Simulation summary

A Te-on-Se substitution (Te_Se) (site 2 of 3) in trigonal In2SeS (space group P3m1) (1 in 9) was studied in r2SCAN+rVV10, where its substitution energy E_sub equals 0.6 eV.
When TiB2 (P6/mmm) is measured, the volume is 8.55 Å³/atom (diffraction). AlB2-type titanium diboride (space group P6/mmm) was studied in SevenNet-0 (machine-learned potential), where its volume per atom equals 9 A^3/atom.
Within DFT-r2SCAN, ZrTiSe4 (space group C2/m) (remark: doubtful: the gap is so narrow that the bands may be crossed or inverted) is found to have a calculated direct band gap of 0.071 eV.
Experimentally, RuB2 (Pmmn) has a band gap of 0 eV (orthorhombic layered, puckered boron honeycomb, metallic, no gap). Within r2SCAN+SOC, orthorhombic ruthenium diboride is found to have a calculated energy band gap of 0.0 eV.
Within r2SCAN+rVV10+SOC, a Zr-on-Sn substitution (Zr_Sn) in rhombohedral RaB2SnO6 (space group R-3) (1 in 7) (remark: doubtful: it includes the strain energy of another functional's geometry) is found to have a substitution energy E_sub of -5.7 eV.
The (001) surface of Ti3MoRh (space group Cmcm) (8.8 Å film) was studied in HSE12s, where its density of states N(E) averaged over approximately E_F ± 0.2 eV equals 0.700 states/eV per atom.
tetragonal Sc4SbTe3 (space group I4/mmm) was studied in DFT-PBEsol, where its lattice parameter a equals 5.801 Å and its c equals 11.63 Å.
Within DFT-HSE06, a Li-on-Al substitution (Li_Al) in trigonal Co2AlSi2 (space group P-3m1) (1 in 6) is found to have a density of states N(E) averaged over approximately E_F ± 0.4 eV of 0.285 states/eV per atom.
A Ge-on-Al substitution (Ge_Al) in monoclinic CaAu8Al4 (space group C2/m) (1 in 8) was studied in DFT-PBEsol, where its density of states N(E) averaged over approximately E_F ± 0.4 eV equals 0.311 states/eV per atom.
Within DFT-HSE06, a neutral S vacancy in NiAsS (space group P213) (24-atom cell) is found to have a density of states N(E) averaged over approximately E_F ± 0.4 eV of 0.391 states/eV per atom.
Ga substituting for Al in LaZnAl (space group P4/nmm) (1 in 8) was studied in HSEsol, where its density of states N(E) averaged over approximately E_F ± 0.4 eV equals 0.599 states/eV per atom.
Within DFT-PBEsol, the (11-20) facet of rhombohedral BaMg2Zn2Ge2 (space group R-3m) (8.9 Å film) (remark: doubtful) is found to have a density of states N(E) averaged over approximately E_F ± 0.2 eV of 0.469 states/eV per atom.